- Ag2RuSc8 (C2/m, monoclinic): r²SCAN volume-specific absorption cross-section σ_abs/V of a small sphere in H₂O (400–700 nm) 17 μm²/μm³, volume-specific absorption cross-section σ_abs/V of a small sphere in H₂O (700–1350 nm) 5.6 μm²/μm³
- Mg4PdCu3 (P4/mmm): r²SCAN spectral reflectance R(λ) at 450 nm 72 %, spectral reflectance R(λ) at 550 nm 73 %, spectral reflectance R(λ) at 633 nm 73 %, spectral reflectance R(λ) at 650 nm 75 %
- ZnTlP3O9 (Pbcm, orthorhombic): r²SCAN mean atomic volume 14.2 Å^3/atom [experimental value: volume 14.10 Å³/atom (diffraction)]
- BiLa6As3P2 (C2/m, monoclinic): r²SCAN+rVV10 spectral position of the reflectivity minimum 530 nm, reflectivity at the bottom of the spectral dip 31 %
- ordered Cs0.5Na0.5RuO4 (C2/m, monoclinic): r²SCAN magnetization M 0.00 μB/atom
- Ba3As2 (P-3m1, trigonal): r²SCAN+rVV10 B0 34 GPa
- ZnScGe2 (I4/mmm, tetragonal): r²SCAN main component Vzz of the EFG tensor at Sc 1.30 ×10²¹ V/m², Sc-site field-gradient asymmetry parameter 0.00, unsigned quadrupole coupling constant (QCC) of Sc 6.90 MHz, max. NQR freq. (Sc) 1.48 MHz, main component Vzz of the EFG tensor at Zn -0.11 ×10²¹ V/m², Zn-site field-gradient asymmetry parameter 0.00
- CuPd3Y4 (Pmm2, orthorhombic): r²SCAN nearest-neighbour Pd–Cu distance 2.77 Å, dNN(Pd–Pd) 2.89 Å, nearest-neighbour Y–Pd distance 2.89 Å